DFT results

Task: estimate the PET-MAD-S 1.6 (machine-learned potential) result for hexagonal Ti4In3 (space group P6/mmm, no. 191).
Answer: GH 81.53 GPa, Hill-averaged Young's modulus 194.9 GPa, elastic stiffness coefficient c11 213.4 GPa, elastic stiffness coefficient c12 68.32 GPa, elastic stiffness coefficient c13 47.44 GPa and elastic stiffness coefficient c33 206.7 GPa

Q: What does r2SCAN+D3(BJ) give for hexagonal YHBr2 (space group P63/mmc, no. 194)?
A: The me* is 1.06 mₑ.

Q: What does DFT (LDA) give for Cu3AsSe2S2 (space group Cmm2)?
A: The formation enthalpy is -0.23 eV per atom.

Q: What does revM11 give for orthorhombic K3CuO2 (space group Ibam, no. 72)?
A: The calculated minimum vertical band gap is 7.924 eV.

Task: estimate the DFT-PBEsol result for triclinic GaPTe2Se2 (space group P1, no. 1) (remark: doubtful).
Answer: static dielectric constant κ 19.5

Task: estimate the GW (G₀W₀@r2SCAN) result for rhombohedral magnesium hexafluorostannate (space group R-3, no. 148).
Answer: calculated band gap 10.09 eV

Q: What does DFT (r2SCAN) give for Y3IrPd2Al3 (space group P-62m)?
A: The ρ(300 K) is 38.5 micro-ohm cm.

Task: estimate the optPBE-vdW result for Mo2AuC (space group R3m).
Answer: formation enthalpy -0.01 eV per atom

Q: What does DFT (r2SCAN) give for monoclinic Ba2SnPbO6 (space group C2/m, no. 12) (-2% uniaxial deformation along [100])?
A: The atomic volume is 14.8 Å³ per atom.

Task: estimate the DFT-PBEsol result for orthorhombic CdZn3SeTeS2 (space group Pmm2, no. 25) (remark: doubtful).
Answer: mean clamped-ion dielectric constant 7.392 and mean long-wavelength refractive index 2.719

Task: estimate the DFT-PBEsol result for SrOs2O6 (space group P-31m) (+1.5% biaxial strain in the (0001) plane).
Answer: lowest q = 0 optical phonon frequency ν_opt (minus sign if imaginary) 103.0 1/cm

Task: estimate the DFT-PBEsol result for orthorhombic Ga2In3As3Sb2 (space group Imm2, no. 44).
Answer: elastic-constant Debye temperature TD 236.1 K

Task: estimate the DFT-PBEsol result for orthorhombic Al6As5Sb (space group C222, no. 21) (at 3 GPa).
Answer: lowest q = 0 optical phonon frequency ν_opt (minus sign if imaginary) 69.44 1/cm, directionally averaged lattice thermal conductivity κL at room temperature 35.16 W/mK and isotropic average of the lattice thermal conductivity tensor at room temperature in the absence of isotopic disorder 35.48 W/mK

Q: What does mTASK give for InAl2As2Sb (space group P3m1)?
A: The me* is 0.11 mₑ.

Task: estimate the DFT-PBEsol result for MgRhZn (space group Amm2) (+3% biaxial strain in the (100) plane).
Answer: density of states N(E) averaged over approximately EF ± 0.2 eV 0.259 states/eV per atom, strain energy Es 17.50 meV/atom and mean in-plane normal stress in the tension-positive convention 6.021 GPa

Q: What does DFT-PBEsol give for cubic Hf3ZrO (space group Pm-3m, no. 221) (remark: doubtful: two programs disagree under PBEsol)?
A: The ρ(300 K) is 18.1 micro-ohm cm.

Q: What does PET-MAD-S 1.6 (machine-learned potential) give for GaVO4 (space group C2/m) (remark: without LO-TO splitting)?
A: The highest-frequency Γ mode without LO–TO splitting is 933 1/cm.

Q: What does DFT-PBEsol give for wurtzite carborundum (+0.5% uniaxial deformation along [11-20])?
A: The atomic volume is 10.4 Å³ per atom.
In experiments on unstrained SiC (P63mc), the volume is 10.34 Å³/atom (diffraction).

Task: estimate the revM11 result for V4Co4SiGe3 (space group P-43m).
Answer: calculated band gap 5.80 eV

Task: estimate the SCAN result for monoclinic MgPb2SnSe4 (space group P2/m, no. 10).
Answer: formation enthalpy -0.71 eV per atom

Q: What does hybrid DFT (HSE06) give for tetragonal Pt2NiGa (space group P4/mmm, no. 123) (+4.5% [001]/[100] shear strain)?
A: The calculated band gap is 0.00 eV.

Task: estimate the DFT-PBEsol result for trigonal In3Ga3P4Sb2 (space group P3m1, no. 156) (+1.5% [11-20]/[1-100] shear strain) (remark: without LO-TO splitting).
Answer: highest-frequency Γ mode without LO–TO splitting 354 1/cm

Q: What does hybrid DFT (HSE06) give for tetragonal Hf2NbSb (space group P4/mmm, no. 123)?
A: The formation enthalpy is -0.41 eV per atom.

Q: What does PET-OMat-S (machine-learned potential) give for Sn3SiGe4 (space group Cm) (+3% uniaxial strain along [001]) (remark: without LO-TO splitting)?
A: The highest-frequency Γ mode without LO–TO splitting is 318 1/cm.

Q: What does DFT-PBEsol give for Mg4RhPd2Au (space group R-3m) (+2% uniaxial strain along [0001]) (remark: without LO-TO splitting)?
A: The highest-frequency Γ mode without LO–TO splitting is 299 1/cm.

Task: estimate the DFT (r2SCAN) result for monoclinic Ga4N3P (space group Pm, no. 6) (lattice parameters set to Al4N3P values).
Answer: lowest q = 0 optical phonon frequency ν_opt (minus sign if imaginary) 81.47 1/cm

Task: estimate the DFT (r2SCAN) result for tetragonal YSc2InN4 (space group I-4m2, no. 119) (biaxial ε∥ = -1.6%, (001) plane).
Answer: atomic volume 12.4 Å³ per atom

Q: What does PET-MAD-S 1.6 (machine-learned potential) give for orthorhombic SrMg2Se3 (space group Immm, no. 71)?
A: The atomic volume is 24.1 Å³ per atom.

Q: What does PET-OMat-S (machine-learned potential) give for rhombohedral NbMoCN (space group R3m, no. 160) (lattice parameters set to NbZrCN values) (remark: without LO-TO splitting)?
A: The highest-frequency Γ mode without LO–TO splitting is 605 1/cm.

Task: estimate the DFT-PBEsol result for monoclinic SiGe3O8 (space group C2, no. 5).
Answer: GH 26.23 GPa, Hill-averaged Young's modulus 52.46 GPa, maximum zone-centre vibrational frequency of the computational cell 1045 1/cm, ΔH_mix relative to SiO2 (P41212) and GeO2 (P41212) 7.202 meV/atom, Hill-averaged Poisson ratio 0.000 and longitudinal sound velocity vl (polycrystalline) 3.862 km s⁻¹

Q: What does PET-MAD-S 1.6 (machine-learned potential) give for ZnSe (space group P6422)?
A: The maximum zone-centre vibrational frequency of the computational cell is 228.5 1/cm.

Q: What does MACE-MPA-0+D3(BJ) (machine-learned potential) give for KNaBa2Br6 (space group R3)?
A: The lowest q = 0 optical phonon frequency ν_opt (minus sign if imaginary) is 40.39 1/cm.